First-principles data

Crystal & Symmetry & measured & Functional & Remark & Energy of formation [eV per atom] \\
\hline
rhombohedral Li4Au2GaPb & No. 160 & - & DFT (PBE) & - & -0.46 \\
orthorhombic Sr2Cu2VO5 & No. 71 & - & PBE+U & - & -2.03 \\
tetragonal PrFe2GaBi & No. 107 & - & DFT-LDA & - & -0.16 \\
monoclinic Ag3Cu3Al2 & No. 6 & - & PET-OMat-S (machine-learned potential) & - & -0.08 \\
BaAl2ZrO6 & Imm2 & - & DFT (PBEsol) & doubtful: it includes the strain energy of another functional's geometry & -3.02 \\
cubic SrCaZr2O6 & No. 225 & - & MACE-MPA-0 (machine-learned potential) & - & -3.29 \\
monoclinic ScMnWO6 & No. 15 & - & PBE+U & - & -2.62 \\
CoNi & Pm-3m & - & PET-OMat-S (machine-learned potential) & - & 0.15 \\
monoclinic GaAlO3 & No. 8 & - & r2SCAN meta-GGA & doubtful: it includes the strain energy of another functional's geometry & -2.72 \\
Mo5Ag2 & Fmmm & - & r2SCAN meta-GGA & - & 0.32 \\
orthorhombic Ba2SrSn3O9 & No. 65 & - & AM05 & doubtful: it includes the strain energy of another functional's geometry & -2.14 \\
hexagonal TiMoTe4 & No. 187 & - & rev-vdW-DF2 & - & -0.42 \\
monoclinic NaCrWS4 & No. 10 & - & DFT (PBEsol) & doubtful: it includes the strain energy of another functional's geometry & -0.73 \\
cubic NaBaNbBiO6 & No. 216 & - & MACE-MPA-0 (machine-learned potential) & - & -2.21 \\
Sn2CGe & P-4m2 & - & DFT (PBE) & - & 0.72 \\
orthorhombic ordered Ga0.5Al0.5N & No. 59 & - & MACE-MPA-0 (machine-learned potential) & - & -0.62 \\
hexagonal ordered In0.5Ga0.5S & No. 187 & - & MACE-MPA-0+D3(BJ) (machine-learned potential) & - & -0.66 \\
Mn8Hg4B & Fd-3m & - & DFT (PBE) & - & 0.71 \\
tetragonal Mn3Zn & No. 139 & - & revPBE & - & -0.01 \\
tetragonal Na2MgZnAs2 & No. 115 & - & PET-MAD-S 1.6 (machine-learned potential) & - & -0.69 \\
hexagonal ZrTiCrC & No. 187 & - & DFT (PBEsol) & - & -0.15 \\
MgCoO2 & P3m1 & - & vdW-DF-cx & not the ground state & -1.70 \\
CaSi & P63/mmc & CaSi (Cmcm): formation enthalpy = -99.21 kJ/mol (powder, 298 K, Knudsen effusion mass spectrometry and microbalance) & revPBE & doubtful: it includes the strain energy of another functional's geometry & -0.02 \\
YSc4GaN6 & P4mm & - & PET-OMat-S (machine-learned potential) & - & -1.55 \\
ScSn2 & Fd-3m & - & PET-MAD-S 1.6 (machine-learned potential) & - & 0.05 \\
trigonal Ag2Ga2Se3Te & No. 156 & - & PBE+D3(BJ) & - & 0.01 \\
NbWTe4 & P-6m2 & - & DFT (PBE) & doubtful: it includes the strain energy of another functional's geometry & -0.25 \\
hexagonal InNbC2 & No. 186 & - & PET-OMat-S+D3(BJ) (machine-learned potential) & - & 0.60 \\
Zn6TeS2Se3 & C2 & - & PET-OMAD-S (machine-learned potential) & - & -0.66 \\
cubic RbNiF3 & Pm-3m & - & RPBE & - & -2.34 \\
monoclinic CdMnTe2 & No. 6 & - & PET-OMat-S (machine-learned potential) & - & -0.28 \\
Ag2Mg2CO & R3m & - & r2SCAN meta-GGA & doubtful: it includes the strain energy of another functional's geometry & -0.05 \\